First-principles data

Task: estimate the r2SCAN result for KYS2 (R-3m, #166).
Answer: unit-cell edge length a 4.042 Å, c 21.95 Å, ρ 3.082 g cm⁻³, average nearest-neighbor distance 2.871 Å, minimum first-shell distance around K 3.190 Å and longest K–neighbour distance in the first coordination sphere 3.190 Å
In the lab, it shows a = 4.022 Å (α-NaFeO2 type, X-ray diffraction).

Task: estimate the LDA result for Ba6ZrSnO2 (P4/mmm, #123).
Answer: unit-cell edge length a 5.339 Å, c 10.80 Å, ρ 5.747 g cm⁻³, average nearest-neighbor distance 2.891 Å, minimum first-shell distance around Ba 2.638 Å and longest Ba–neighbour distance in the first coordination sphere 2.764 Å

Task: estimate the PBE result for Mg4As2O9 (P-3, #147).
Answer: unit-cell edge length a 5.079 Å, c 13.64 Å, ρ 4.261 g cm⁻³, average nearest-neighbor distance 1.897 Å, minimum first-shell distance around As 1.780 Å and longest As–neighbour distance in the first coordination sphere 1.960 Å

Q: What does PBE give for copper gallium oxide (R3m, #160) (under an applied pressure of 1.5 GPa)?
A: The unit-cell edge length a is 3.277 Å, the c is 15.86 Å, the ρ is 5.579 g cm⁻³ and the average nearest-neighbor distance is 1.918 Å.
Measurements on CuGaO2 (R-3m) at ambient pressure find a density of 6.034 g/cm³ (X-ray).

Q: What does PBE give for Ba2ZnBi2 (Ibam)?
A: The unit-cell edge length a is 7.380 Å, the b lattice parameter is 14.52 Å, the c is 7.195 Å, the ρ is 6.530 g cm⁻³, the average nearest-neighbor distance is 3.101 Å and the minimum first-shell distance around Zn is 2.893 Å.
Measurements on it find a = 7.28, b = 14.325, c = 7.089 Å (200 K, diffraction, on the paper's own axes).

Task: estimate the PBE result for IrCo3GeSi3 (R3) (at 2.5 GPa).
Answer: unit-cell edge length a 6.419 Å, c 7.971 Å, ρ 9.212 g cm⁻³, average nearest-neighbor distance 2.356 Å, minimum first-shell distance around Si 2.342 Å and longest Si–neighbour distance in the first coordination sphere 2.950 Å

Task: estimate the PBEsol result for NiFe (P-6m2).
Answer: unit-cell edge length a 2.479 Å, c 4.070 Å, ρ 8.781 g cm⁻³, average nearest-neighbor distance 2.479 Å, minimum first-shell distance around Fe 2.479 Å and longest Fe–neighbour distance in the first coordination sphere 2.488 Å
Measurements on NiFe (tetrataenite, P4/mmm) find a density of 8.275 g/cm³ (calculated from cell).

Q: What does PBEsol give for yttrium niobate (P2_1, #4)?
A: The unit-cell edge length a is 5.158 Å, the b lattice parameter is 5.177 Å, the c is 5.333 Å, the ρ is 5.789 g cm⁻³, the average nearest-neighbor distance is 2.016 Å and the ∠(a, c) of the conventional cell is 98.01 deg.
As measured, YNbO4 (C2/c) has a density of 5.52 g/cm³.